Calculated properties

r²SCANh predicts that Rb2HgGeO4 (space group I-4) has an E_form of -1.49 eV per atom.
r²SCAN+rVV10 predicts that monoclinic Tl2TiS3 (space group P21/m, no. 11) has a mean atomic volume of 23.2 Å³ per atom.
r²SCAN+D4 predicts that monoclinic LiLa2BiI6 (space group Cm, no. 8) has a mean atomic volume of 40.7 Å³ per atom.
PBE+U linear response gives monoclinic CsCoO2 (space group C2/c, no. 15) (transition: Néel) a linear-response Curie–Weiss temperature Θ_CW of -1067 K, a linear-response magnon bandwidth W of 165 meV and a magnon velocity from linear response of 55.4 km/s.
r²SCAN+rVV10 gives semi-Heusler MnCuSb a calculated density of 7.18 g/cm3, a decomposition energy (negative if stable) of 38 meV per atom, a cohesive energy (E_coh) of 3.58 eV per atom and a D(E_F) of 0.07 per eV per atom.
r²SCAN+U predicts that tetragonal YbCrTeO6 (space group P-421m, no. 113) has a calculated density of 7.04 g/cm3.
r²SCAN+rVV10 gives orthorhombic Li2CN2 (space group Pnnm, no. 58) a mean atomic volume of 10.2 Å³ per atom. In the lab, Li2CN2 (I4/mmm) shows a volume of 11.78 Å³/atom (diffraction).
r²SCAN predicts that PaFe2P2 (space group I4/mmm) has a calculated density of 9.85 g/cm3, a cohesive energy (E_coh) of 5.30 eV per atom and a D(E_F) of 0.501 per eV per atom.
r²SCAN predicts that triclinic Cu5Ti2I13 (space group P1, no. 1) has an E_form of -0.50 eV per atom.
r²SCAN+rVV10 gives rhombohedral Ba3GeSe (space group R3c, no. 161) a calculated density of 4.27 g/cm3 and a cohesive energy (E_coh) of 3.90 eV per atom.
r²SCAN predicts that hexagonal NiPdAs (space group P-62m, no. 189) has a calculated density of 9.64 g/cm3, a decomposition energy (negative if stable) of 27 meV per atom, a cohesive energy (E_coh) of 4.18 eV per atom and a D(E_F) of 0.63 per eV per atom. Measurements on NiPdAs (majakite) find a density of 10.42 g/cm³ (X-ray density).
r²SCAN predicts that rhombohedral Li2Y2Co15 (space group R-3m, no. 166) has a calculated density of 7.34 g/cm3, a cohesive energy (E_coh) of 4.37 eV per atom and a D(E_F) of 0.67 per eV per atom.
r²SCAN predicts that RbDy2CuSe4 (space group Cmcm) (remark: 4f moments left out) has a net magnetic moment μ of 0.00 μB/atom.
r²SCAN+rVV10 gives Cu2SiTe3 (space group Cc) a computed VBM–CBM gap of 0.40 eV.
r²SCAN gives orthorhombic Hf3Os2IrGe3 (space group Ima2, no. 46) a mean atomic volume of 16.3 Å³ per atom.
HSE06 gives monoclinic ZrBrCl (space group C2/m, no. 12) a computed direct band gap of 1.10 eV.